Computed values

Ca$_{6}$MgGa in C2/m, No. 12; mBEEF; near-Fermi-level density of states (DOS, window half-width ≈ 0.4 eV): 0.722 states/eV per atom
Ta6RhSb in P-4m2; HSE06 hybrid DFT; near-Fermi-level density of states (DOS, window half-width ≈ 0.4 eV): 0.546 states/eV per atom
AgCr$_{4}$MnSe$_{8}$ in I$\bar{4}$m2, No. 119, Se-site S ($\mathrm{S_{Se}}$) (next to 3 Cr and 1 Mn), 1 out of 16; DFT (PBEsol); near-Fermi-level density of states (DOS, window half-width ≈ 0.4 eV): 0.281 states/eV per atom; spin polarization near the Fermi level: 88.07 %; total spin magnetic moment of the cell: 32 μ_B; highest spin moment of any atom: 3.989 μ_B
Cr3Si-type Ti$_{3}$Pt, Ti-site Ir ($\mathrm{Ir_{Ti}}$), 1 out of 24; r2SCAN meta-GGA; near-Fermi-level density of states (DOS, window half-width ≈ 0.4 eV): 1.019 states/eV per atom
L12 FePt$_{3}$ in Pm$\bar{3}$m, No. 221; r2SCAN+rVV10 (remark: not the ground state); near-Fermi-level density of states (DOS, window half-width ≈ 0.4 eV): 0.767 states/eV per atom; spin polarization near the Fermi level: -29.04 %; highest spin moment of any atom: 3.592 μ_B; vs experiment: ordered moment = 3.3 μB (for Fe, neutron diffraction)
Pd$_{3}$NiSi$_{4}$ in Pm, No. 6, neutral Ni-on-Pd antisite ($\mathrm{Ni_{Pd}}$) (site 3 of 3), 32-atom supercell; HSE06 hybrid DFT; near-Fermi-level density of states (DOS, window half-width ≈ 0.4 eV): 0.241 states/eV per atom
SrRh2Sn2 in P4/nmm; r2SCAN meta-GGA; near-Fermi-level density of states (DOS, window half-width ≈ 0.4 eV): 0.548 states/eV per atom
Fe4GaAl5 in P4/mmm, In substituting for Ga, 1 in 4; DFT (PBEsol); near-Fermi-level density of states (DOS, window half-width ≈ 0.4 eV): 0.913 states/eV per atom; spin polarization near the Fermi level: -36.46 %; highest spin moment of any atom: 0.936 μ_B
TaWCr$_{2}$ in Fm$\bar{3}$m, No. 225, neutral Ta vacancy defect ($\mathrm{Vac_{Ta}}$), 32-atom supercell; HSE06 hybrid DFT; near-Fermi-level density of states (DOS, window half-width ≈ 0.4 eV): 0.498 states/eV per atom
ZrPt$_{8}$ in C2/m, No. 12; DFT (PBEsol); near-Fermi-level density of states (DOS, window half-width ≈ 0.4 eV): 0.840 states/eV per atom
ScTaCr$_{4}$ in F$\bar{4}$3m, No. 216, neutral Cr vacancy defect ($\mathrm{Vac_{Cr}}$), 24-atom supercell; optB86b-vdW; near-Fermi-level density of states (DOS, window half-width ≈ 0.4 eV): 0.981 states/eV per atom
HfMoSn$_{3}$Se$_{10}$ in Cm, No. 8; rev-vdW-DF2; near-Fermi-level density of states (DOS, window half-width ≈ 0.4 eV): 0.392 states/eV per atom
Ta$_{2}$WSn in Ama2, No. 40; r2SCAN-L; near-Fermi-level density of states (DOS, window half-width ≈ 0.4 eV): 0.504 states/eV per atom; ΔE$_{mix}$ vs. Pm$\bar{3}$n W$_{3}$Sn and Pm$\bar{3}$n Ta$_{3}$Sn: -77.74 meV atom⁻¹
Ba$_{3}$Au$_{2}$Zn$_{2}$P$_{4}$ in P$\bar{3}$m1, No. 164; OFR2; near-Fermi-level density of states (DOS, window half-width ≈ 0.4 eV): 0.172 states/eV per atom
W2N in P63/mmc; TM; near-Fermi-level density of states (DOS, window half-width ≈ 0.4 eV): 0.529 states/eV per atom
CaCoPdGe$_{2}$ in I$\bar{4}$m2, No. 119; HSE12; near-Fermi-level density of states (DOS, window half-width ≈ 0.4 eV): 0.314 states/eV per atom; spin polarization near the Fermi level: 4.59 %; highest spin moment of any atom: 1.891 μ_B